First-principles data

At the PBEsol+DMFT level, trigonal MoNbSeTe₃ (P3m1) ((0001) biaxial strain, ε_∥ = +3%, ε_⊥ = 0) shows a largest screened d-shell local moment in the paramagnetic phase of 0.358 μ_B, an instantaneous d-shell moment (maximum over sites) of 1.810 μ_B and a mass enhancement m*/m of 1.225. According to MS1, Li2PdH6 (Fm-3m) has an effective mass of electrons of 0.40 mₑ. At the DSH level, monoclinic Hg₃STe₂ (C2) shows a computed energy band gap of 1.74 eV. At the r2SCAN level, tetragonal intermetallic AuAg₂In (I4/mmm) shows a cell volume per atom of 18.4 Å³/atom. At the r2SCAN level, monoclinic La₃Na₃S₃Te₂Se (Cm) shows a lowest ω_opt(Γ) (< 0 if imaginary) of 57.84 cm⁻¹, a relative permittivity ε_r (electronic contribution, averaged over directions) of 5.478 and a long-wavelength index of refraction (isotropic average) of 2.340. According to PET-OMat-S (machine-learned potential), tetragonal CdBeGe₂As₄ (I4̄) (uniaxially strained by -2% along [001]) has a lowest ω_opt(Γ) (< 0 if imaginary) of 64.93 cm⁻¹. According to SCAN0, monoclinic Ga₃InP₃Sb (Pm) has a computed direct gap E_g,dir of 1.476 eV. At the WC level, LaAgNiZn (R3m) shows a computed energy band gap of 0.00 eV. At the LDA level, trigonal SiBiS₃ (P3̄1m) shows a lowest ω_opt(Γ) (< 0 if imaginary) of 26.65 cm⁻¹. At the OFR2 level, cubic intermetallic CaYAgIn (F4̄3m) shows a computed energy band gap of 0.00 eV. At the r2SCAN level, LuNbO4 (P2/c) shows a mean distance d_avg of the 6 nearest atoms from the Lu site of 2.289 Å. According to HSE06, Y2O (P63mc) has a cell volume per atom of 20.5 Å³/atom. At the r2SCAN level, In4BiSb3 (I4mm) (at 2 GPa) shows a D(E) averaged from about 0.2 eV below to about 0.2 eV above E_F of 0.260 states/eV per atom. At the PET-MAD-S 1.6 (machine-learned potential) level, monoclinic In₄SbP₃ (Cm) shows a Hill shear modulus of 27.51 GPa, a VRH-averaged elastic modulus E of 71.26 GPa, a highest phonon frequency at q = 0 for the cell used in the calculation of 308.4 cm⁻¹, an alloy formation enthalpy from the P63mc parent compounds InSb and InP of 46.95 meV/atom, a Poisson's ratio (Voigt–Reuss–Hill average) of 0.295 and a hardness (Vickers, empirical estimate) of 4.155 GPa. At the r2SCAN+SOC level, monoclinic CVMo (P2/m) shows a cell volume per atom of 11.6 Å³/atom. According to rVV10, Ge2NiF6 (P-3) has a theoretical density of 4.169 g/cc, an average nearest-neighbor distance of 1.991 Å, a unit-cell edge length a of 5.888 Å, a cell parameter along the c axis of 4.217 Å and a mean distance d_avg of the 9 nearest atoms from the Ge site of 2.687 Å. At the HSE06 level, ScIn2AlN4 (I-4) shows a computed energy band gap of 2.78 eV. According to LDA, Ca2SnSe2S (Imm2) (+2.25% biaxial strain in the (001) plane, other dimensions held) has a strain-induced change in total energy of 10.38 meV/atom and a half-trace of the in-plane stress tensor (compression negative) of 2.886 GPa. According to PET-OMAD-S (machine-learned potential), Y2PtZn (Amm2) has a bulk modulus of 80 GPa. At the HSE06 level, orthorhombic Mo₃VSi₄ (molybdenum vanadium silicide) (Pmmm) shows a computed energy band gap of 0.00 eV. At the v2-sregTM level, Ca3GaO (Pm-3m) shows a D(E) averaged from about 0.2 eV below to about 0.2 eV above E_F of 0.719 states/eV per atom. At the PBEsol level, rhombohedral Sn₂Si₃C₄Ge (R3m) (at 6 GPa) shows a lowest ω_opt(Γ) (< 0 if imaginary) of 61.75 cm⁻¹. According to MACE-MPA-0 (machine-learned potential), tetragonal intermetallic LaAu₂Pb₂ (I4/mmm) (remark: doubtful: it relaxed to a cell whose proportions differ from the given one's by over 8%) has a lowest ω_opt(Γ) (< 0 if imaginary) of -40.87 cm⁻¹. According to rVV10, monoclinic Mg₆TeS₅ (Cm) has a cell volume per atom of 25.6 Å³/atom. According to PBEsol, CdInGaSe2Te2 (C2) has a computed energy band gap of 0.89 eV. Measurements on GeTe (R3m) find a bulk modulus of 38.7 GPa (rhombohedral, ceramic, 300 K, derived from ultrasonic sound velocities). At the PET-OMAD-S (machine-learned potential) level, α-GeTe (R3m) shows a bulk modulus of 40 GPa. At the HSE06 level, tetragonal intermetallic InSn₂ (I4/mmm) shows a D(E) averaged from about 0.2 eV below to about 0.2 eV above E_F of 0.519 states/eV per atom and a Fermi-surface average of v_F of 11.17 10⁵ m/s. According to OFR2, tetragonal intermetallic MoPt₄ (I4/m) has a D(E) averaged from about 0.4 eV below to about 0.4 eV above E_F of 0.893 states/eV per atom. According to PET-OMat-S (machine-learned potential), tetragonal RuNiSi₂ (ruthenium nickel silicide) (P4mm) has a Hill shear modulus of 77.73 GPa, a VRH-averaged elastic modulus E of 205.8 GPa and a Poisson's ratio (Voigt–Reuss–Hill average) of 0.324. At the LDA level, Mg3BN3 (P4/mmm) (+3% biaxial strain in the (001) plane, other dimensions held) shows a strain-induced change in total energy of 17.09 meV/atom and a half-trace of the in-plane stress tensor (compression negative) of 7.878 GPa. At the r2SCAN level, trigonal Ga₃P₂N (P3m1) (remark: without LO-TO splitting) shows a highest Γ-point phonon frequency of 588 cm⁻¹. At the WC level, triclinic AuNaHPS₄ (P1) shows a cell volume per atom of 22.6 Å³/atom.